Computed values

According to DFT (r2SCAN), NbRhAu (I4mm, No. 107) has a N(E) within ~0.4 eV of E_F of 0.563 states/eV per atom.
At the v2-sregTM level, Co3AlCu3 (Cm) shows a N(E) within ~0.4 eV of E_F of 0.626 states/eV per atom, a spin polarization around the Fermi energy of -48.77 % and a maximum spin magnetic moment on a single atom of 1.763 Bohr magnetons.
According to DFT-LDA, Cd_Al (site 2 of 2) in Sc9Al3N2 (P-3m1, No. 164) (1-in-6 replacement) has a N(E) within ~0.4 eV of E_F of 0.749 states/eV per atom.
At the DD-r2SCANH level, In_Al^{×} (site 2 of 3) in In3GaAl3P7 (Cm, No. 8) (supercell of 42 atoms) shows a calculated largest E_g near the Fermi energy of 2.048 eV and a calculated occupied-unoccupied gap of 2.048 eV.
According to DFT (r2SCAN), PtSnSe (Pca21, No. 29) has a volume per atom of 21.0 A^3/atom.
According to DFT (PBEsol), RhPt2Ni2Al5 (P4/mmm, No. 123) has a volume per atom of 13.1 A^3/atom.
According to N12-SX, InGa3Al2P6(100) (C2, No. 5) (11.7-Å-thick slab) has a calculated E_g (direct) of 1.969 eV.
At the DFT (r2SCAN) level, AlB6N4P3 (R3m, No. 160) shows a calculated occupied-unoccupied gap of 0.069 eV.
According to DFT (PBEsol), M'-lutetium orthotantalate has a cell parameter a of 5.047 angstrom, a b-axis length of 5.379 angstrom and a c of 5.221 angstrom. In experiments on LuTaO4 (P2/c), a = 5.237, b = 5.424, c = 5.058 Å (M'-type fergusonite, P2/a, ceramic, P2/a setting, powder XRD, on the paper's own axes).
According to r2SCAN+D3(BJ)-ATM, the (11-20) surface of La2RuAlO6 (R-3) (5.5 Å film) has a valence band maximum below the vacuum level of 4.98 eV.
At the DFT (PBEsol) level, N_i^{×} in ZrTa2Nb3 (P4/mmm, No. 123) (24-site supercell, all Δμ = 0 relative to the elemental phases) shows a ΔE_f of -3.53 eV.
According to AM05, RuSn2 (I4/mcm, No. 140) has a N(E) within ~0.4 eV of E_F of 0.659 states/eV per atom.
At the hybrid DFT (HSE06) level, a neutral Ni-on-Si antisite (9-fold site) in MoNi2Si3 (Pmc21) (24-atom cell) shows a N(E) within ~0.4 eV of E_F of 0.304 states/eV per atom.
At the hybrid DFT (HSE06) level, V_Pt^{×} in MgPtCu4 (F-43m, No. 216) (supercell of 24 atoms) shows a N(E) within ~0.4 eV of E_F of 0.289 states/eV per atom.
At the HISS level, a free-standing 2D crystal of InGaSeTe (remark: doubtful) shows an electron affinity of 4.16 eV.
According to DFT (PBEsol), MgCd5S2Se4 (Cm) has a hole eff. mass (directional harmonic avg.) of 0.259 m_e.
According to hybrid DFT (HSE06), H_i^{×} in Mg6TiO8 (Fm-3m, No. 225) (30-site supercell, all Δμ = 0 relative to the elemental phases) (remark: doubtful: it includes the strain energy of another functional's geometry) has a ΔE_f of 1.57 eV.
At the DFT (PBEsol) level, Mo_Nb (site 2 of 2) in Ti2Si3Nb2C7 (Cm, No. 8) (1-in-6 replacement) shows a substitution energy E_sub of 0.80 eV.
At the r2SCAN+rVV10 level, MgZrNi2 (Amm2, No. 38) shows a formation energy from the elements of -0.22 eV/atom.
According to DFT (r2SCAN), ZrNi4In (F-43m, No. 216) has a N(E) within ~0.4 eV of E_F of 0.800 states/eV per atom.
At the hybrid DFT (HSE06) level, HfZrMoSi2 (Cmmm, No. 65) shows a N(E) within ~0.4 eV of E_F of 0.270 states/eV per atom, a highest phonon frequency at q = 0 for the cell used in the calculation of 464.3 cm-1 and a mixing enthalpy with respect to P4/mbm Hf2MoSi2 and P4/mbm Zr2MoSi2 of -0.565 meV/atom.
According to DFT (PBEsol), Zr2TiNbN4(11-20) (P-6m2, No. 187) (7.6-Å-thick slab) has an electron work function of 3.80 eV.
At the DFT-LDA level, In_Al in Ti3AlB4 (Pmmm, No. 47) (1-in-4 replacement) shows a N(E) within ~0.4 eV of E_F of 0.451 states/eV per atom.
According to DFT (r2SCAN), Sc_Hf in Cu2HfP2 (P-3m1, No. 164) (1-in-6 replacement) has a N(E) within ~0.4 eV of E_F of 0.126 states/eV per atom.
According to DFT-LDA, Cs2HgClBr3(100) (Immm, No. 71) (8.2-Å-thick slab) has a valence band maximum below the vacuum level of 5.31 eV.
According to DFT (r2SCAN), P_As (4-fold site) in KCd2Zn2As3 (R-3m, No. 166) (1-in-12 replacement) has a cell parameter a of 4.219 angstrom, a c of 37.75 angstrom, an avg. dopant–NN distance (4 neighbors) of 2.444 angstrom and a change in average atomic volume of -0.697 %.
According to MS0, Pd2CuAl(100) (I4/mmm, No. 139) (10.0-Å-thick slab) has a N(E) within ~0.2 eV of E_F of 0.356 states/eV per atom.
According to DFT (r2SCAN), Ni_Sn in chalcopyrite zinc tin diarsenide (1-in-8 replacement) has a calculated occupied-unoccupied gap of 0.000 eV.
According to DFT (PBEsol), MnTa2S4Se2 (P3m1, No. 156) (remark: not the ground state) has a N(E) within ~0.4 eV of E_F of 0.617 states/eV per atom, a spin polarization around the Fermi energy of -2.66 % and a maximum spin magnetic moment on a single atom of 3.074 Bohr magnetons.
According to WC, Cl_Te (6-fold site) in Nb3Te4 (P63/m, No. 176) (1-in-16 replacement) has a N(E) within ~0.4 eV of E_F of 0.435 states/eV per atom.
At the rSCAN level, GaAl4N5(100) (I-4, No. 82) (10.4-Å-thick slab) shows a calculated E_g (direct) of 1.186 eV.
According to hybrid DFT (HSE06), S_Se^{×} in Al2S2Se (I41md, No. 109) (40-site supercell, all Δμ = 0 relative to the elemental phases) has a ΔE_f of -0.24 eV.